At the BLYP level, Nd2Zr2O7 (space group Fd-3m) shows a formation energy of -3.59 eV/atom. Experimentally, it has a formation enthalpy of -4122 kJ/mol (298 K).

At the rev-vdW-DF2 level, PbBi2S4 (space group Pnma) shows a lattice constant a of 11.750 Å, a lattice constant b of 4.093 Å and a lattice constant c of 14.596 Å. When PbBi2S4 (Pnma) is measured, a = 11.802, b = 4.076, c = 14.569 Å (diffraction, on the paper's own axes).

At the PBE level, CsCl-type CsAu (space group Pm-3m) shows a computed least direct gap of 1.79 eV.

According to r2SCAN+D4, Tl4PbTe3 (space group I4/mcm) has a formation energy of -0.40 eV/atom.

According to vdW-DF-cx, half-Heusler HfCoSb (space group F-43m) has an elastic constant C33 of 299 GPa, an elastic constant C44 of 77.6 GPa and an elastic constant C66 of 77.6 GPa.

At the revTPSS level, 211 MAX phase V2AlC shows a bulk modulus of 184 GPa. In the lab, it shows a bulk modulus of 152 GPa (sound velocities).

According to r2SCAN0, Bi2Mo2O9 (space group P21/c) has a volume of 14.7 Å³/atom. In the lab, it shows a volume of 14.81 Å³/atom (diffraction).

According to r2SCAN+rVV10, B6P (space group R-3m) has a volume of 8.7 Å³/atom.

According to HSE06+D3, Ag2CrO4 (space group Pnma) (remark: D3 may have made this false) has a volume of 13.7 Å³/atom. In experiments on Ag2CrO4 (Pnma), the volume is 13.99 Å³/atom (diffraction).

At the PET-MAD, harmonic, on a structure that the potential relaxed and DFT didn't level, Be (space group P63/mmc) (remark: the same as without the splitting, since it has no polar mode) shows a highest phonon at Γ with LO-TO splitting of 658 cm⁻¹.

At the PBE level, orthorhombic perovskite LaGaO3 shows a static dielectric constant of 29.6. In experiments on it, the static permittivity is 25 (orthorhombic, at 1 MHz).

At the r2SCAN0 level, K2Sn2S5 (space group C2/c) (on the r2SCAN+rVV10 structure) shows a computed least direct gap of 3.51 eV.